Computed values

Formula, Symmetry, System, observed, Theory, Result
Th5Si3N, #193, compare: mixture, -, PBE, equilibrium volume V_0 (GGA-PBE) 23.67 Å³ per atom; ΔE_f (PBE) -0.823 eV per atom
LaNiSb, #194, -, -, PBE, ρ 7.37 g/cm^3; formation energy with respect to competing phases -25 meV/atom; cohesive energy 4.77 eV per atom; electronic density of states at the Fermi level N(E_F) 0.38 per eV per atom
BaBe2N2, I4/mmm, -, -, r2SCAN+rVV10, magnetization M 0.00 μ_B/atom
K2MoF6, #139, -, -, r²SCAN, max. atomic moment 1.05 μB; net magnetization 0.00 T
Bi2GeO5, #36, -, -, HSE06, magnetization M 0.00 μ_B/atom
Ca2Ru3Rh3B4, P6/mmm, -, -, PBEsol, ρ 7.92 g/cm^3; electronic density of states at the Fermi level N(E_F) 0.66 per eV per atom
TiCo4P2, #136, -, -, PBEsol, cell volume per atom 11.1 Å³ per atom
Cs2Tl4SbF9, P1, gap: HSE06, -, the Bethe-Salpeter equation (on r2SCAN's bands), E_b^BSE (lowest singlet exciton) 0.630 eV; splitting between the lowest singlet and the lowest bright exciton 0.000 meV; E(S_1) − E(T_1) 199.4 meV
BaTe3, #113, -, -, r²SCAN, theoretical bandgap 1.13 eV
Zn4N2ICl, P21, -, -, PBE, theoretical minimum direct band gap 1.96 eV
CoAlO3, #12, -, -, r2SCAN+U, cell volume per atom 9.3 Å³ per atom
Mg5Al2Po3Se5, #8, -, -, r2SCAN+rVV10, enthalpy of formation -0.98 eV per atom
MnTe2, #227, -, MnTe2 (Pa-3): density = 6.15 g/cm³ (from lattice constant), r²SCAN, ρ 6.13 g/cm^3; formation energy with respect to competing phases 7 meV/atom; cohesive energy 2.99 eV per atom; electronic density of states at the Fermi level N(E_F) 0.37 per eV per atom
Zr2OsPt, #63, spin-restricted, -, r²SCAN, cell volume per atom 18.4 Å³ per atom
RbMn2Be2As3, #99, -, -, r2SCAN+rVV10, ferromagnetic stabilization energy relative to the lowest competing magnetic order -446 meV per magnetic atom
TlMo2F7, #225, -, -, r2SCAN+U, magnetization M 0.00 μ_B/atom
C14 HfAl2, #194, -, -, r²SCAN, shear modulus G 101 GPa; elastic modulus 240 GPa
KPF6, #148, -, -, AFQMC on cohesion (with the RPA's size correction), E_coh (AFQMC) 4.17 eV per atom; relative correlation contribution to the cohesive energy 33 %
SbTeF, #186, -, -, r2SCAN+D4, magnetization M 0.00 μ_B/atom
TlGeTe3, #148, -, -, r2SCAN+rVV10, compression modulus 25 GPa
LiTlO2, #141, compare: structure, -, RPBE, volume calculated with the RPBE functional 12.97 Å³ per atom; energy of formation E_f at the RPBE level -0.943 eV per atom
BaFeF4, #36, -, volume = 15.33 Å³/atom (diffraction), r²SCAN, cell volume per atom 15.1 Å³ per atom
Na2AgI4, #8, -, -, r²SCAN, theoretical bandgap 0.86 eV
TlAlSi2Te6, C2, -, -, HSEsol, magnetization M 0.00 μ_B/atom